Task: estimate the r2SCAN+rVV10 result for BaAs2Cl8 (C2/m).
Answer: calculated band gap 3.16 eV

Task: estimate the LAK result for Ba3In2O6 (I4/mmm) (+0.75% uniaxial strain along [100]).
Answer: calculated band gap 1.56 eV
As measured, unstrained Ba3In2O6 (tetragonal, I4/mmm) has a band gap of 2.8 eV (powder).

Task: estimate the HSE06 hybrid DFT result for Zr3GeO8 (I-42m).
Answer: calculated band gap 5.77 eV

Task: estimate the CAM-B3LYP result for KCdCrBr6 (P312).
Answer: calculated band gap 6.22 eV

Task: estimate the MS2 result for LiNbIrAl (F-43m).
Answer: calculated band gap 0.19 eV

Task: estimate the GW (G₀W₀@PBEsol) result for Rb2Si2Se5 (C2/c) (-1.2% biaxial strain in the (001) plane).
Answer: calculated band gap 3.83 eV

Q: What does HSE06 hybrid DFT give for YSc2GaN4 (Cm)?
A: The calculated band gap is 1.71 eV.

Task: estimate the HSE06 hybrid DFT result for SrLiAs (P63/mmc).
Answer: calculated band gap 1.91 eV

Q: What does DFT (PBEsol) give for a free-standing 2D crystal of NbMoS4 (+1% biaxial strain in its plane)?
A: The calculated band gap is 0.00 eV.

Q: What does HISS give for ZrSSe (Pmn21)?
A: The calculated band gap is 1.75 eV.
Experiment gives ZrSSe (P-3m1) a band gap of 1.46 eV (single crystal, n-type, approximate).

Q: What does r2SCAN meta-GGA give for thortveitite (Sc2Si2O7) (C2/m) (at 5 GPa)?
A: The calculated band gap is 5.07 eV.

Task: estimate the r2SCAN+D3(BJ) result for TiSn3S8 (P3m1) (+1% uniaxial strain along [1-100]).
Answer: calculated band gap 0.78 eV

Q: What does B1WC give for Na2Ta2Se3S (P3m1) (+1% biaxial strain in the (0001) plane)?
A: The calculated band gap is 1.12 eV.

Task: estimate the HSE03 result for K5AuCl4 (C2/m).
Answer: calculated band gap 3.75 eV

Q: What does r2SCAN meta-GGA give for full-Heusler MnFe2Si (+3% biaxial strain in the (001) plane)?
A: The calculated band gap is 0.00 eV.

Q: What does HSE06 hybrid DFT give for Zr2Sn (P4/nmm)?
A: The calculated band gap is 0.00 eV.